Simulation summary

BeCsBrCl₂ (Cc), -2.4% uniaxial strain along [100] / r2SCANh / calculated bandgap 6.52 eV
Sc2CoIn (P4/mmm) / HISS / D(E) averaged from about 0.2 eV below to about 0.2 eV above EF 0.335 states/eV per atom / electron spin polarization in an energy window around EF 3.96 % / maximum atom-resolved spin moment 1.845 Bohr magnetons
Hg₃STe₂ (P3m1) / r2SCAN+rVV10 / calculated bandgap 0.00 eV
MoNb₂O₈ (Cm) / PBEsol+U / electron band mass 1.04 m_e
Al₃CuAs₂Se₂ (P4̄m2) / DFT-PBEsol / compression modulus 73 GPa
B₂CTe (I4̄2d) / sX-LDA / calculated minimum direct band gap 0.682 eV
ordered Ta₁.₅Nb₀.₅Cr (P4/mmm), on the lattice of Ta3NbMo2 / DFT-PBEsol / lowest zone-center optical phonon frequency (negative if imaginary) 43.10 cm^-1
Si₂Ge₃C (Imm2), at 5 GPa / DFT-PBEsol / atomic volume 17.0 Å³ per atom
Cu₂CaSiS₄ (I4̄2m), on the lattice of SrCu2SiS4 / DFT-r2SCAN / average nearest-neighbor distance ⟨dNN⟩ 2.296 angstrom / Ca-site bond length averaged over the 4 nearest neighbours 2.900 angstrom
VSc₂C₂ (C2/c) / DFT-PBEsol / Debye temperature (elastic) 695.0 K
In2Ga6Se7S (P3m1), -0.5% biaxial strain in the (0001) plane / PET-MAD-S 1.6+D3(BJ) (machine-learned potential) / strain-induced change in total energy 0.447 meV atom⁻¹ / half-trace of the in-plane stress tensor (compression negative) -0.553 GPa
SeIBr (P1) / HSE06+D3(BJ) / atomic volume 35.1 Å³ per atom
CaInLiS3 (C2/m) / DD-r2SCANH+SOC / calculated minimum direct band gap 3.086 eV
Cu₃YAs₂ (P3̄m1) / DFT-HSE06 / lowest zone-center optical phonon frequency (negative if imaginary) 79.86 cm^-1
InScTe₂ (R3̄m) / SCAN / D(E) averaged from about 0.2 eV below to about 0.2 eV above EF 0.209 states/eV per atom / average electron speed at the Fermi level 2.413 10⁵ m/s
InMg₂N (R3̄m) / DFT-PBEsol / formation energy from the elements -0.50 eV/atom
Zn₄MgSe₂Te₃ (R3m) / DFT-PBEsol / electron band mass 0.10 m_e
ordered In₀.₂₅Al₀.₇₅Sb (Pmm2) / r2SCAN+D4 / atomic volume 30.4 Å³ per atom
VWTa₄ (P4/mmm) / DFT-HSE06 / calculated bandgap 0.00 eV
Pd5In (P-62m) / DFT-r2SCAN / D(E) averaged from about 0.2 eV below to about 0.2 eV above EF 0.687 states/eV per atom / unscreened plasma energy averaged over polarisation directions 4.867 eV / ab-plane unscreened plasma frequency 5.146 eV / Drude ħω_p (c-axis component) 4.253 eV / orientationally averaged ρλ figure of merit 10.79 10⁻¹⁶ Ω m² / resistivity–mean free path product in the basal plane 9.441 10⁻¹⁶ Ω m²
GaLuY₃B₃ (Cm) / SG4 / calculated bandgap 0.00 eV
CrY₂N (R3̄m), -1.5% biaxial strain in the (0001) plane / DFT (LDA) / D(E) averaged from about 0.2 eV below to about 0.2 eV above EF 0.998 states/eV per atom / average electron speed at the Fermi level 2.197 10⁵ m/s / electron spin polarization in an energy window around EF -18.17 % / maximum atom-resolved spin moment 3.525 Bohr magnetons
YAgTiS4 (Imma) / DFT-PBEsol / lowest zone-center optical phonon frequency (negative if imaginary) -70.19 cm^-1
Cd₅SSe₃Te (R3m), +1.2% uniaxial strain along [11-20] / DFT-PBEsol (remark: without LO-TO splitting) / highest Γ-point phonon frequency 272 cm^-1
V₂MgBr₆ (C2/m) / rVV10 (remark: not the ground state) / net magnetization 0.67 μ_B/atom
RbLiZnTe2 (P3m1) / DFT-r2SCAN (remark: without LO-TO splitting) / highest Γ-point phonon frequency 329 cm^-1
W₃FeV₄ (Im3̄m) / PET-OMAD-S (machine-learned potential) (remark: without LO-TO splitting) / highest Γ-point phonon frequency 313 cm^-1
In₃AlSi₂S₂ (C2) / DFT-HSE06 / atomic volume 25.7 Å³ per atom
cubic perovskite NbSrO₃ / DFT-HSE06 / atomic volume 13.0 Å³ per atom; vs experimental value: NbSrO3 (Pnma): volume = 13.07 Å³/atom (diffraction)
SnWTiHf (P4mm) / DFT-r2SCAN / resistivity–mean free path product in the basal plane 19.93 10⁻¹⁶ Ω m² / ρ × λ parallel to the c axis 15.61 10⁻¹⁶ Ω m²
Rh₂LaP₂ (I4/mmm) / DFT-r2SCAN / atomic volume 17.8 Å³ per atom
RhZnF₆ (R3̄), +2.4% biaxial strain in the (0001) plane / DFT-PBEsol / D(E) averaged from about 0.2 eV below to about 0.2 eV above EF 0.847 states/eV per atom / electron spin polarization in an energy window around EF -95.48 % / maximum atom-resolved spin moment 0.574 Bohr magnetons / strain-induced change in total energy 1.666 meV atom⁻¹ / half-trace of the in-plane stress tensor (compression negative) 0.829 GPa